Calculated properties

1. TlLi₂AsSe₄ (space group I4̄2m, #121): r²SCAN hole mass (harmonic mean over directions) 0.486 m_e
2. monoclinic Pd<sub>8</sub>SnGe (space group No. 12): LDA (VWN) density of states within about 0.4 eV of the Fermi level 0.517 states/eV per atom
3. chalcopyrite CuInS<sub>2</sub> (space group No. 122), under biaxial strain of -3% in the (100) plane: WC volume 20.4 Å³ per atom; vs lab value: unstrained CuInS2 (I-42d): volume 21.04 Å³/atom (diffraction)
4. hexagonal Mg<sub>3</sub>CdB<sub>8</sub> (space group No. 191): vdW-DF-cx (remark: doubtful: it includes the strain energy of another functional's geometry) formation energy 0.02 eV per atom
5. beta-Mg<sub>2</sub>Si, under biaxial strain of -1.5% in the (110) plane: r²SCAN volume 20.7 Å³ per atom; vs lab value: unstrained Mg2Si (Fm-3m): volume 21.34 Å³/atom (diffraction)
6. rhombohedral Al<sub>2</sub>GaSb<sub>3</sub> (space group No. 146): r²SCAN density 4.624 g/cm³, mean distance to the nearest neighbour 2.664 Å, lattice constant a 7.523 Å, lattice constant c 21.49 Å, mean distance from the Sb site to its 4 nearest neighbours 2.669 Å
7. tetragonal Sc<sub>2</sub>Au<sub>2</sub>CuAg (space group No. 139): PET-MAD-S 1.6 (machine-learned potential) formation energy -0.57 eV per atom
8. monoclinic Y<sub>3</sub>NiAg<sub>2</sub> (space group No. 12): WC density of states within about 0.4 eV of the Fermi level 0.735 states/eV per atom
9. Heusler FeCo<sub>2</sub>Ga, under biaxial strain of +1.6% in the (001) plane: PET-OMat-S (machine-learned potential) energy relative to the unstrained cell 3.948 meV/atom, mean in-plane stress, positive in tension 3.418 GPa
10. trigonal Mg<sub>2</sub>Cd<sub>4</sub>S<sub>3</sub>Se<sub>3</sub> (space group No. 156), under biaxial strain of +1% in the (0001) plane: GGA-PBEsol (remark: without LO-TO splitting) highest zone-center phonon 354 cm⁻¹
11. trigonal KMgRhCl<sub>6</sub> (space group No. 149), in the RbMgRhCl<sub>6</sub> lattice: r²SCAN (remark: without LO-TO splitting) highest zone-center phonon 330 cm⁻¹
12. trigonal Ga<sub>4</sub>P<sub>3</sub>As (space group No. 156): HSE calculated band gap 1.83 eV; vs lab value: GaP0.75As0.25 (alloy, F-43m): band gap 2.12 eV (300 K, indirect, single-crystal epitaxial film, optical measurement)
13. monoclinic TlBr<sub>2</sub>I (space group No. 12): r²SCAN+rVV10 (remark: without LO-TO splitting) highest zone-center phonon 166 cm⁻¹
14. rhombohedral Pt<sub>3</sub>Se<sub>4</sub>S<sub>4</sub> (space group No. 146): HSE density of states within about 0.4 eV of the Fermi level 0.363 states/eV per atom
15. monoclinic VW<sub>2</sub>S<sub>4</sub> (space group No. 12): r²SCAN+D3(BJ) formation energy -0.90 eV per atom
16. cubic RbLiO (space group No. 216): MVS calculated band gap 2.49 eV
17. SrIn2 (space group Imma): r²SCAN density of states within about 0.4 eV of the Fermi level 0.348 states/eV per atom, resistivity times mean free path, ρλ (mean over directions) 34.22 10⁻¹⁶ Ω m²
18. rhombohedral Sb<sub>4</sub>Se<sub>3</sub> (space group No. 166), +1% uniaxial deformation along [1-100]: LDA volume 26.7 Å³ per atom
19. trigonal In<sub>6</sub>As<sub>5</sub>N (space group No. 157), under biaxial strain of -0.5% in the (10-10) plane: r²SCAN (remark: without LO-TO splitting) highest zone-center phonon 488 cm⁻¹
20. TaIr2Cu (space group I4/mmm), +1.6% biaxial strain in the (001) plane, other dimensions held: HSE calculated band gap 0.00 eV
21. orthorhombic AgNbWAl<sub>9</sub> (space group No. 42): GGA-PBEsol formation energy -0.14 eV per atom
22. tetragonal SnPbTi<sub>2</sub>O<sub>6</sub> (space group No. 99): HSE calculated band gap 2.37 eV
23. rhombohedral CaS<sub>2</sub>O<sub>6</sub> (space group No. 146): DD-r²SCANH+SOC calculated smallest direct gap 10.18 eV
24. hexagonal Sc<sub>3</sub>AgGa<sub>5</sub> (space group No. 189): r²SCAN formation energy -0.59 eV per atom
25. orthorhombic Mg<sub>3</sub>RhGa<sub>2</sub> (space group No. 71), +1% uniaxial deformation along [100]: MACE-MPA-0 (machine-learned potential) (remark: doubtful: it relaxed to a cell whose proportions differ from the given one's by over 8%) volume 18.3 Å³ per atom
26. rhombohedral Ir<sub>4</sub>Se<sub>3</sub>SF<sub>4</sub> (space group No. 160): PET-MAD-S 1.6+D3(BJ) (machine-learned potential) bulk modulus 52 GPa
27. GaAl2P2Sb (space group I-4m2), at 4 GPa: PBEsol+D3 volume 21.8 Å³ per atom
28. hexagonal VIr<sub>3</sub> (space group No. 194): mBEEF formation energy -0.59 eV per atom
29. orthorhombic Ta<sub>2</sub>NbAsP<sub>2</sub> (space group No. 38), -2% uniaxial deformation along [001]: rev-vdW-DF2 volume 16.3 Å³ per atom
30. Ti4WCo3 (space group P4/mmm): SevenNet-l3i5 (machine-learned potential) formation energy -0.37 eV per atom
31. orthorhombic W<sub>2</sub>Nb (space group No. 63), under biaxial strain of -2.4% in the (100) plane: HSE volume 15.9 Å³ per atom
32. trigonal HgZn<sub>3</sub>STe<sub>3</sub> (space group No. 156), under biaxial strain of +0.8% in the (10-10) plane: GAM lowest optical phonon at the zone centre (negative if imaginary) 23.95 cm⁻¹